Volume, by material and method

C4H3KO4 (Pbcm)
- lab: 11.51 Å³/atom (25 K, diffraction)
- lab: 11.52 Å³/atom (15 K, diffraction)
- calculated, r²SCAN+rVV10: 11.2 Å³/atom

C16H12Ag2N8 (P-1)
- lab: 12.02 Å³/atom (295 K, diffraction)
- calculated, r²SCAN+rVV10: 11.12 Å³/atom

NiSb2 (Pnnm)
- lab: 20.95 Å³/atom (diffraction)
- lab: 19.00 Å³/atom (diffraction)
- calculated, DFT-LDA: 20.32 Å³/atom
- calculated, PET-OMat-S (machine-learned potential): 21.48 Å³/atom
- calculated, DFT (r2SCAN): 21.13 Å³/atom
- calculated, r²SCAN+rVV10: 20.86 Å³/atom
- calculated, DFT (PBEsol): 20.64 Å³/atom
- calculated, rev-vdW-DF2: 22.14 Å³/atom
- calculated, mBEEF: 20.44 Å³/atom
- calculated, DFT (PBE): 21.59 Å³/atom

NiP3 (Im-3)
- lab: 14.92 Å³/atom (diffraction)
- calculated, DFT (r2SCAN): 14.81 Å³/atom
- calculated, SevenNet-l3i5 (machine-learned potential): 14.95 Å³/atom
- calculated, revPBE: 15.24 Å³/atom
- calculated, DFT (PBE): 15.04 Å³/atom
- calculated, DFT (PBEsol): 14.48 Å³/atom